Simulation summary

Crystal; Symmetry; Case; Method; Remark; Result; measured
CSi₇; Amm2, #38; -; PET-OMat-S (machine-learned potential); -; lowest zone-center optical phonon frequency (negative if imaginary) 85.84 cm^-1; -
ordered Zn₀.₅Hg₀.₅S₀.₅Se₀.₅; R3m, #160; -0.5% biaxial strain in the (0001) plane; Stillinger-Weber (force field); -; atomic volume 23.9 Å3/atom; -
NbTaN2; P-6m2; -1.5% biaxial strain in the (0001) plane; DFT-PBE; -; "ΔE vs. the undeformed cell 11.44 meV atom⁻¹; mean in-plane stress σ_∥ (positive = tensile) -11.68 GPa"; -
ordered Ge₁.₅Si₁.₅N₄; Imm2, #44; +2.25% biaxial strain in the (100) plane, other dimensions held; DFT (r2SCAN); -; electron band mass 0.38 m₀; -
SnZrO3; R3m; +1% biaxial strain in the (0001) plane, other dimensions held; DFT (r2SCAN); without LO-TO splitting; ω_max(Γ) 563 cm^-1; -
ordered Hf₀.₅Ti₀.₅C; Pmmn, #59; -; DFT (LDA); -; calculated bandgap 0.00 eV; -
NbWO₄; Cmmm, #65; -; DFT-PBE; -; DOS near E_F (about ±0.2 eV) 0.496 states/eV per atom; -
ZrW₂N₃; P-3m1, #164; -; PET-OMat-S (machine-learned potential); -; atomic volume 10.9 Å3/atom; -
NbMoN₂; Imm2, #44; -1.5% biaxial strain in the (001) plane; DFT-PBE; -; calculated bandgap 0.00 eV; -
ordered ReO3-type FeZrF₆; -; -; PET-OMat-S (machine-learned potential); -; atomic volume 17.4 Å3/atom; -
ordered Sc₀.₄In₀.₄Al₀.₂N; Cm, #8; -; PET-OMat-S+D3(BJ) (machine-learned potential); -; "G_Hill 118.8 GPa; Hill-averaged Young's modulus 296.5 GPa; Poisson's ratio (Voigt–Reuss–Hill average) 0.248; longitudinal acoustic velocity (polycrystalline average) 7.591 km s⁻¹; isotropic aggregate V_S 4.392 km s⁻¹; Debye temperature derived from elastic moduli 648.0 K"; -
CaO (quicklime); -; atomically thin sheet; hybrid DFT (HSE06); -; valence band maximum below the vacuum level 4.80 eV; -
VCl₃ (vanadium(III) chloride); R-3, #148; -; DFT (LDA); -; net magnetic moment μ 0.50 Bohr magnetons per atom; -
PtCuAl; P3m1, #156; at 9 GPa; DFT (r2SCAN); -; atomic volume 13.3 Å3/atom; -
yavapaiite-type BaMoP₂O₈; -; +1.6% biaxial strain in the (001) plane; DFT-PBEsol; doubtful: differences from other cells or methods may come from unequal k-meshes, smearings or other settings; maximum local spin moment 1.659 μ_B; BaMoP2O8 (C2/m): ordered moment = 1.42 μB (for Mo, with a calculated covalent form factor, at 1.5 K, by neutron diffraction, on a powder)
TlGaSSe; P-6m2, #187; -2% uniaxial strain along [1-100]; PET-OMAD-S+D3(BJ) (machine-learned potential); -; atomic volume 23.9 Å3/atom; -
BiIn₃O₆; R3, #146; +2.4% biaxial strain in the (11-20) plane; HSE06@PBE; -; calculated direct band gap 3.370 eV; -
CrB₂ (chromium diboride); P6₃/mmc, #194; on the lattice of WB2; DFT-PBEsol; -; "mean nearest-neighbour distance 1.932 Å; avg. NN distance at the Cr site (10 neighbors) 2.334 Å"; -
WS2; P63/mmc; +4.5% shear strain between [11-20] and [0001]; PBE+D3(BJ); -; calculated direct band gap 1.833 eV; WS2 (P63/mmc): smallest direct gap = 1.97 eV (roughly, as the A exciton's energy, at an unstated temperature, by spectroscopic ellipsometry, on exfoliated multilayer flakes)
ordered Cd₀.₅Zn₀.₅Se₀.₅S₀.₅; Pmm2, #25; -1% biaxial strain in the (001) plane; DFT-PBE; -; atomic volume 24.5 Å3/atom; -
ε-dititanium nitride; -; +3% uniaxial strain along [100]; DFT-PBE; -; "cell parameter along the c axis 3.020 Å; mass per unit volume 4.858 g/cm3; mean nearest-neighbour distance 2.078 Å; shortest Ti nearest-neighbour distance 2.078 Å; longest center-to-vertex distance in the Ti coordination polyhedron 2.105 Å; average transverse strain -1.058 %"; unstrained Ti2N (P42/mnm): a = 4.945, c = 3.034 Å (database), density = 4.91 g/cm³ (X-ray density)
BiSbO₄ (bismuth antimonate); P-4m2, #115; at 4 GPa; DFT-PBE; -; atomic volume 12.8 Å3/atom; BiSbO4 (C2/c) at ambient pressure: volume = 12.86 Å³/atom (293 K, diffraction)
Y₃Fe₃Bi₄; Fdd2, #43; -; DFT-PBE; -; E_f -0.20 eV per atom; -
ordered W₀.₇₅Mo₀.₂₅SSe; P3m1, #156; -3% biaxial strain in the (0001) plane; PBE+D3(BJ); -; electron band mass 0.44 m₀; -